Q: What does optB88-vdW give for ordered Zr0.5Ti0.5Si2(010) surface [P21/m, #11] (5.4 Å slab) (remark: doubtful: it includes the strain energy of another functional's geometry)?
A: The surface energy γ is 1.8 J m⁻².

Task: estimate the HSE06 result for Al_Si in titanium orthosilicate (TiSiO4) [F-43m, #216] (1 out of 4).
Answer: calculated maximum gap around the Fermi energy 5.691 eV, calculated energy gap between occupied and unoccupied states 0.000 eV, total magnetization of the cell 1 μ_B and maximum local spin moment 0.110 μ_B

Task: estimate the r2SCAN result for Bi_Pd (q = 0) in HfPdBi intermetallic [I4mm, #107] (simulation box of 27 atoms).
Answer: electronic DOS in a window of about ±0.4 eV centered on the Fermi energy 0.519 states/eV per atom

Task: estimate the rev-vdW-DF2 result for a nanosheet of 2H-molybdenum(IV) telluride [P63/mmc, #194] (1L).
Answer: CBM depth below vacuum 4.0 eV
When MoTe2 (P63/mmc) is measured, the electron affinity is 4.14 eV (film, 5.6 nm, UPS valence edge combined with the Tauc gap).

Task: estimate the PBE result for rock-salt lithium bromide [Fm-3m, #225].
Answer: εs 17
When it is measured, the static permittivity is 13.2 (table mostly at 300 K).

Task: estimate the PBE result for Va_In (q = 0) (site 2 of 2) in In2AlN3 (indium aluminum nitride) [P3m1, #156] (simulation box of 24 atoms).
Answer: total magnetization of the cell 3 μ_B and maximum local spin moment 0.271 μ_B

Q: What does HSE06@PBE give for the (001) surface of MgO [Fm-3m] (8.5 Å film)?
A: The calculated band gap is 5.0 eV.
Measurements on bulk MgO (rock salt, Fm-3m) find a band gap of 7.83 eV.

Q: What does PBE give for F_O (next to 2 Al and 2 Sc) in scandium orthoaluminate (ScAlO3) [R32, #155] (1 out of 24)?
A: The energy of substitution is 1.7 eV.

Q: What does r2SCAN give for ordered Ta0.25Nb0.75S2(100) surface [Cmmm, #65] (8.5 Å slab)?
A: The surface energy γ is 0.4 J m⁻².

Task: estimate the PBEsol result for the (010) surface of NiSi [Pmmn] (6.5 Å film).
Answer: workfunction 4.9 eV
Measurements on NiSi (Pnma) find a work function of 4.84 eV.

Task: estimate the HSE06 result for ordered Hf0.5Ti0.5O2 [I41md, #109].
Answer: calculated band gap 4.0 eV
Experiment gives Hf0.5Ti0.5O2 (orthorhombic, Pbcn) an optical gap of 3.42 eV (film, annealed, indirect allowed transition, XPS Hf:Ti 0.38:0.62, optical absorption).

Q: What does revPBE give for ilmenite-type NaNbO3 [R-3] (remark: doubtful: it includes the strain energy of another functional's geometry)?
A: The heat of formation is -2.4 eV atom⁻¹.
Experiment gives NaNbO3 (rhombic, Pbcm) a formation enthalpy of -1325 kJ/mol, or -2.747 eV/atom (298 K).

Task: estimate the MACE-MPA-0 (machine-learned potential) result for Ag_Ni in RhPtNiAl3 intermetallic [C2, #5] (1 out of 4).
Answer: energy of substitution 1.3 eV

Task: estimate the PET-MAD-S 1.6 (machine-learned potential) result for ordered Zr0.5Ti0.5Si [P21/m, #11].
Answer: V/N 16 Å³ per atom

Q: What does LDA give for ε-titanium(II) hydride(101) surface [I4/mmm, #139] (5.1 Å slab) (remark: doubtful: it includes the strain energy of another functional's geometry)?
A: The surface energy γ is 1.8 J m⁻².

Task: estimate the r2SCAN+D3(BJ) result for SnZnSe2 (tin zinc selenide) [R3m, #160] (remark: doubtful).
Answer: conduction-band effective mass 0.14 mₑ